First-principles data

GW (G₀W₀@HSE06) predicts that C4H9PO4Se in Pc (at 4 GPa) has a computed Eg of 7.0 eV.
DD-r2SCANH predicts that ordered Zr0.75Ti0.25O2 in P-43m, No. 215 (-2.4% biaxial strain in the (001) plane) has a computed Eg of 5.6 eV.
GGA-PBEsol predicts that Na3Ba3Sb2Bi in P-62m, No. 189 (at 3 GPa) has a computed Eg of 0.5 eV.
r²SCAN predicts that SnPb2STe2 in C2/m, No. 12 (C2/m order) has a computed Eg of 0.2 eV.
r²SCAN gives Nb4Ta3Mo2 in P-3m1, No. 164 (on the lattice of Nb4W3Mo2) a computed Eg of 0.0 eV.
rVV10 predicts that C10H4As2S2 in P21/c, No. 14 has a computed Eg of 1.2 eV.
HSE predicts that Rh4Cu2In2BC in I4/mmm, No. 139 (+2.25% shear strain between [110] and [001]) has a computed Eg of 0.0 eV.
Measurements on MgZn2O3 (alloy, P63mc) find a band gap of 3.99 eV (film, optical transmission). evGW0@r2SCAN gives MgZn2O3 in P3m1, No. 156 a computed Eg of 3.5 eV.
PBEsol+DMFT predicts that MnGe2F6 in P-1, No. 2 has a computed Eg of 4.6 eV.
PBEsol0 predicts that C16H4Cl4N4 in P-1, No. 2 (-0.5% biaxial strain in the (010) plane) has a computed Eg of 3.0 eV.
LDA predicts that In3GaAl3Sb7 in R3m has a computed Eg of 0.0 eV.
HSE predicts that Zn3Pb5Se4Te4 in Cm, No. 8 has a computed Eg of 1.2 eV.